Calculated properties

hybrid DFT (HSE06) run on Pt2Li (Fd-3m, no. 227) finished: density of states within about 0.2 eV of the Fermi level = 0.264 states/eV per atom
r2SCAN+D3(BJ) run on TiMo3SSe7 (Pm, no. 6) finished: mean distance from the Ti site to its 6 nearest neighbours = 2.519 Å
hybrid DFT (HSE06) run on CoCu3 (Pm-3m), spins tetrahedral finished: largest spin moment on one atom = 1.942 μB
DFT (LDA) run on Xe (Fm-3m, no. 225) finished: elastic constant C44 = 4.41 GPa, Poisson's ratio (Hill average) = 0.282
MACE-MPA-0 (machine-learned potential) run on antifluorite K2OsBr6 finished: volume = 33.7 Å³ per atom; vs measured: volume = 30.35 Å³/atom (diffraction)
HLE17 run on Sr2CPNIBr (Pm, no. 6), constrained to the Ba2CPNIBr lattice (remark: doubtful) finished: hole mass (harmonic mean over directions) = 3.058 m_e
DFT-PBEsol run on TaMoCo4Al2 (P4/mmm, no. 123) finished: formation energy = -0.34 eV per atom
HISS+SOC run on Pb3Zn5S6Te2 (P3m1), on the lattice of Cd3Zn5S6Te2 finished: calculated band gap = 1.10 eV
DFT (r2SCAN) run on Pt5Cu (P-62m), +3.6% shear strain between [0001] and [1-100] finished: density of states within about 0.2 eV of the Fermi level = 1.556 states/eV per atom, energy relative to the unstrained cell = 2.212 meV/atom, shear stress = 1.310 GPa
DFT (r2SCAN) run on Lu2IrCo (P4/mmm, no. 123), at 5 GPa finished: change in volume = -3.582 %
DFT-PBEsol run on In3Al3As2Sb4 (P3m1, no. 156) finished: formation energy = -0.12 eV per atom
DFT (LDA) run on LiLuRhSb (F-43m, no. 216), constrained to the LiScRhSb lattice finished: hole mass (harmonic mean over directions) = 0.295 m_e